DFT results

Sc4GeTe4 [C2/m, no. 12] by r2SCAN0 -> theoretical VBM–CBM gap 0.65 eV
Mg2GaSbO6 [R3, no. 146] by an optimally tuned hybrid (PBE-based, with a spin-orbit correction) -> theoretical smallest vertical gap minus fundamental gap at the optimally tuned hybrid level 0.14 eV
brownmillerite Ca2Al2O5 by r²SCAN -> volume 11.3 Å3/atom
BiScS3 [Pnma] by r2SCAN+rVV10 -> volume 23.2 Å3/atom
KAgHfTe3 [P21/m] by r²SCAN -> theoretical VBM–CBM gap 0.45 eV
Mn2CrSbO6 [R3, no. 146] by r²SCAN -> modulus of elasticity in shear 55 GPa, tensile modulus 149 GPa
Nd2Si2O7 [C2/m, no. 12] by r²SCAN -> modulus of elasticity in shear 40 GPa, tensile modulus 109 GPa; vs experiment: Nd2Si2O7 (type A, P41): Young's modulus = 153 GPa (ceramic, 300 K, nanoindentation)
Sc4Se3S [Cmmm, no. 65] by PBEsol -> electron-phonon-coupling-weighted log-average phonon energy 17.1 meV, London magnetic penetration depth of the defect-free crystal 63 nm, coherence length ξ of the defect-free superconductor 501 nm, spread of SC gap Δ(k) over the FS 75 %, λ⟨ω²⟩ 191 meV²
HfAu2 [I4/mmm] by OFR2 -> volume 18.0 Å3/atom
pyrite-type ZnSe2 [Pa-3, no. 205] by PBEsol, harmonic -> lowest Γ-point optical phonon frequency (PBEsol, negative if imaginary) 56 cm^-1, PBEsol maximum zone-center phonon frequency without the nonanalytic term 262 cm^-1, min ωph(q) over cell-doubling q (PBEsol, < 0 if imaginary) 51 cm^-1, GGA-PBEsol frequency of the leading phonon instability (negative, 0 if absent) 0 cm^-1, maximum lattice vibrational frequency at the PBEsol level 262 cm^-1, centroid of the PBEsol phonon density of states 133 cm^-1
Lu2ZnS4 [Pnma], (101) surface by r²SCAN -> γ_surf 0.74 J/m²
AgMg2InTe4 [I-42m, no. 121] by r2SCAN+rVV10 -> K0 41 GPa